First-principles data

At the SOGGA level, PdTaF6 (Fm-3m) (at 2 GPa) shows a volume of 18 Å³ per atom.

According to GGA-PBEsol, AlTa2HfC4 (P1) has a volume of 11 Å³ per atom.

At the SCAN level, HgMg3S4 (P-43m) shows a mean electron mass of 0.23 electron masses.

According to DD-r2SCANH, AuKC2N2 (R-3m) has a calculated band gap of 6.8 eV.

According to HSE, Au5Nb (Cmmm) (-1% equibiaxial strain in (001)) has a calculated band gap of 0.0 eV.

At the HSE level, SnK2Br6 (I4/m) (in the unit cell of K2GeBr6) shows an onset of strong absorption (10 per μm) of 3.763 eV, a reflectance at 589 nm of 9.727 %, a refractive index at 589 nm of 1.907, an extinction coefficient at 589 nm of 0.000, a refractive index at 193 nm of 2.804 and an extinction coefficient at 193 nm of 0.380.

According to PBEsol+U, fluorite HfO2 has a volume of 11 Å³ per atom. In experiments on it, the volume is 11.15 Å³/atom (diffraction).

According to HSE, Cr3Sn2Se8 (C2/m) has a net moment of 0.7 μB per atom.

According to r2SCANh, PtTl2F6 (P-3m1) (-3% uniaxial strain along [1-100]) has an onset of strong absorption (10 per μm) of 3.714 eV, a reflectance at 589 nm of 10.33 %, a refractive index at 589 nm of 1.947, an extinction coefficient at 589 nm of 0.000, a refractive index at 193 nm of 2.556 and an extinction coefficient at 193 nm of 0.313.

At the HSE level, AlCd2 (Immm) shows a calculated band gap of 0.0 eV.

According to BEEF-vdW, GaVCu2O4 (P-6m2) has an energy of formation of -1.5 eV per atom.

According to r²SCAN, Sc2PSb (P63/mmc) has a volume of 22 Å³ per atom.

According to SevenNet-0 (machine-learned potential), GaIn5Co8Cu2 (I4/mmm) has a volume of 14 Å³ per atom.

At the PET-MAD-S 1.6 (machine-learned potential) level, RbF5 (I41/amd) (remark: doubtful: it relaxed to a cell whose proportions differ from the given one's by over 8%) shows a lowest optical phonon at the zone centre (negative if imaginary) of -310.9 cm⁻¹.

At the N12 level, AuSbAs (P213) shows a volume of 22 Å³ per atom.

At the optB86b-vdW level, AuNiSr2 (P63/mmc) (remark: doubtful: it includes the strain energy of another functional's geometry) shows an energy of formation of -0.3 eV per atom.

At the MACE-MPA-0 (machine-learned potential) level, Pt2CoCr (P4/mmm) (+3% equibiaxial strain in (001)) shows a volume of 14 Å³ per atom. When unstrained Pt2CoCr (P4/mmm) is measured, the volume is 13.66 Å³/atom (diffraction).

At the r2SCAN-L level, Cu3AsS3Se (Ama2) shows a density of states within about 0.4 eV of the Fermi level of 0.271 states/eV per atom.

According to rev-vdW-DF2, MgCu2ZnO4 (Pmm2) (on the lattice of MgSn2ZnO4) has a mean distance to the nearest neighbour of 1.950 Å and a mean distance from the Cu site to its 4 nearest neighbours of 1.945 Å.

At the GGA-PBEsol level, Sn3SeTe2 (P-3m1) (P3m1 order with 17% unlike pairs) shows an energy of formation of -0.3 eV per atom.

At the PET-MAD-S 1.6 (machine-learned potential) level, HfSiC2 (Pmc21) shows an energy of formation of -0.3 eV per atom.

At the r²SCAN level, TiFe3Bi3SrO12 (R3) shows a net moment of 0.8 μB per atom.

At the MACE-MPA-0 (machine-learned potential) level, Al5AsSe4 (Immm) shows an energy of formation of -0.4 eV per atom.

According to PET-MAD-S 1.6 (machine-learned potential), InHg2NaS4 (Cm) (remark: without LO-TO splitting) has a top optical phonon of 333 cm⁻¹.

At the HSE level, CuBC4N4 (P-43m) (-1% equibiaxial strain in (110)) shows a calculated smallest direct gap of 4.929 eV, an energy relative to the unstrained cell of 0.578 meV/atom and a mean in-plane stress, positive in tension of -0.481 GPa.

At the r²SCAN level, Mg6SnAl (P4/mmm) shows a density of states within about 0.2 eV of the Fermi level of 0.394 states/eV per atom.

According to PET-MAD-S 1.6 (machine-learned potential), GaAg6Mg5 (Immm) has a volume of 18 Å³ per atom.

At the SCAN+rVV10 level, Al4Cr3 (I4/mmm) (-2.4% biaxial strain in (001), no Poisson relaxation) shows a calculated band gap of 0.0 eV.

At the GGA-PBEsol level, Ag3LaZr2 (P4/mmm) shows a volume of 22 Å³ per atom.

At the r²SCAN level, SnFe3 (P63/mmc) (under uniaxial strain of +1% in the [1-100] direction, other dimensions fixed) shows a density of states within about 0.2 eV of the Fermi level of 0.532 states/eV per atom, a spin polarisation near the Fermi level of -30.67 % and a largest spin moment on one atom of 2.630 μB. In the lab, unstrained SnFe3 (P63/mmc) shows an ordered moment of 2.2 μB (for Fe, saturation magnetisation).

At the HISS level, PdTa4 (I4/m) shows a calculated band gap of 0.0 eV.

According to r²SCAN, AgCuY2Se4 (Pm) (+2.4% equibiaxial strain in (001)) has a longest distance from Ag to its first shell of neighbours of 2.704 Å and a strain normal to the (001) plane of -1.907 %.